[DFT-HSE06] Cu3LiO2 (#72): calculated least direct gap = 1.88 eV, calculated band gap with spin-orbit coupling = 1.86 eV
[DFT-HSE06] GaDy3O6 (#36) (remark: 4f levels left out): calculated least direct gap = 5.47 eV
[DFT-HSE06] gamma-MgH2 (#60): calculated least direct gap = 4.88 eV, calculated band gap with spin-orbit coupling = 4.73 eV
[DFT-HSE06] Re3CsO6F10 (#2): calculated least direct gap = 4.98 eV, calculated band gap with spin-orbit coupling = 4.87 eV, calculated least direct gap with spin-orbit coupling = 4.88 eV
[DFT-HSE06] HgCs6Cl8 (#148): calculated least direct gap = 4.44 eV, calculated band gap with spin-orbit coupling = 4.37 eV, calculated least direct gap with spin-orbit coupling = 4.41 eV
[r2SCAN+rVV10] Rb2(C6HO4Cl2)2(C6H2O4Cl2)·6H2O (#2): calculated least direct gap = 1.41 eV
[DFT-HSE06] ordered Cs0.5Na0.5H (#129): calculated least direct gap = 4.05 eV, calculated band gap with spin-orbit coupling = 3.69 eV
[DFT-HSE06] In4CsCl5 (#12): calculated least direct gap = 2.66 eV, calculated band gap with spin-orbit coupling = 2.58 eV
[DFT-HSE06] zinc-blende AlP (F-43m): calculated least direct gap = 4.15 eV, calculated band gap with spin-orbit coupling = 2.27 eV [measured: smallest direct gap = 3.62 eV (zincblende, 298 K), band gap = 2.45 eV (300 K, indirect absorption edge)]
[GW (G0W0@HSE06)] pyrochlore Ru2Y2O7: calculated least direct gap = 1.91 eV, quasiparticle weight at valence top = 0.75, quasiparticle weight at conduction bottom = 0.76
[DFT-HSE06] SnIn2ZnF6 (#148): calculated least direct gap = 2.91 eV, calculated band gap with spin-orbit coupling = 2.64 eV, calculated least direct gap with spin-orbit coupling = 2.89 eV
[DFT-HSE06] Ga2SiTe (#122): calculated least direct gap = 1.55 eV, calculated band gap with spin-orbit coupling = 1.26 eV, calculated least direct gap with spin-orbit coupling = 1.39 eV
[r2SCAN+U] TiNiLa2O6 (#148): calculated least direct gap = 3.47 eV
[DFT-HSE06] HfCrBa2O6 (#139): calculated least direct gap = 1.77 eV, calculated band gap with spin-orbit coupling = 1.76 eV
[DFT-HSE06] PuPb2TlBr8 (#10): calculated least direct gap = 2.84 eV
[DFT-r2SCAN] Zr2HfLi6N6 (#162): calculated least direct gap = 2.74 eV, calculated band gap with spin-orbit coupling = 2.14 eV